Computed values

Experiment gives NaI (Fm-3m) a volume of 33.90 Å³/atom (diffraction).
Q: What does PBE0 give for rock-salt NaI?
A: The volume is 34.1 Å³ per atom.

When Sn4Ni3 (C2/m) is measured, a = 12.214, b = 4.06, c = 5.219 Å (diffraction, on the paper's own axes).
Q: What does optB86b-vdW give for Sn4Ni3 (C2/m)?
A: The lattice constant a is 12.206 Å, the lattice constant b is 4.062 Å, the lattice constant c is 5.237 Å and the cell angle β is 105.11 degrees.

In the lab, RbCl (Fm-3m) shows a refractive index of 1.49 (rocksalt, single crystal).
Q: What does r2SCAN+rVV10 with independent particles and r2SCAN+rVV10's gap, at long wavelengths give for B1 RbCl (structure from r2SCAN with the rVV10 vdW correction)?
A: The refractive index is 1.58 and the birefringence is 0.000.

Measurements on Cr2N (P-31m) find a volume of 9.97 Å³/atom (diffraction).
Task: estimate the AM05 result for Cr2N (P-31m).
Answer: volume 9.3 Å³ per atom

As measured, WZnO4 (P2/c) has a bulk modulus of 145 GPa (wolframite, powder, high-pressure x-ray diffraction).
Q: What does MS2 give for WZnO4 (P2/c)?
A: The bulk modulus is 158 GPa.

Measurements on KNiF3 (Pm-3m) find an ordered moment of 2.2 μB (cubic, for Ni, 4.2 K).
Task: estimate the LDA result for perovskite KNiF3 (Pm-3m).
Answer: spin moment of Ni 1.37 μB

Experimentally, Ta4Na2O11 (R-3c) has a = 6.209, c = 36.619 Å (natrotantite).
Task: estimate the r2SCAN result for Ta4Na2O11 (R-3c).
Answer: lattice constant a 6.212 Å and lattice constant c 36.685 Å

Task: estimate the r2SCAN+rVV10 result for SrCd2Sb2 (P-3m1).
Answer: formation energy -0.64 eV per atom

When Al2BeO4 (Pnma) is measured, a = 9.402, b = 5.475, c = 4.426 Å (diffraction, on the paper's own axes).
Q: What does PBEsol give for Al2BeO4 (Pnma)?
A: The lattice constant a is 9.426 Å, the lattice constant b is 5.488 Å and the lattice constant c is 4.437 Å.

Q: What does r2SCAN+rVV10 give for CuSr2O2Cl2 (I4/mmm) (remark: in its own antiferromagnetic order)?
A: The net magnetic moment is 0.00 μB per atom.

Q: What does rVV10 give for Cu3KS2 (C2/m)?
A: The formation energy is -0.49 eV per atom.

Task: estimate the optB86b-vdW result for Sr2SnSe5 (P21212).
Answer: formation energy -1.24 eV per atom

In experiments on BN (F-43m), the electronic permittivity is 4.46.
Task: estimate the r2SCAN result for cubic BN.
Answer: electronic permittivity 4.47

In the lab, Fe2CdO4 (Fd-3m) shows a = 8.69 Å (cF56).
Task: estimate the AM05 result for spinel Fe2CdO4.
Answer: lattice constant a 8.654 Å

Q: What does r2SCAN give for L21 AlZrNi2?
A: The formation energy is -0.61 eV per atom.

As measured, Al2O3 (R-3c) has a bulk modulus of 239 GPa (powder, X-ray diffraction under hydrostatic compression).
Q: What does PET-OMat, Reuss's bound at 300 K, on a structure that the potential relaxed and DFT didn't give for sapphire (Al2O3)?
A: The bulk modulus is 221 GPa.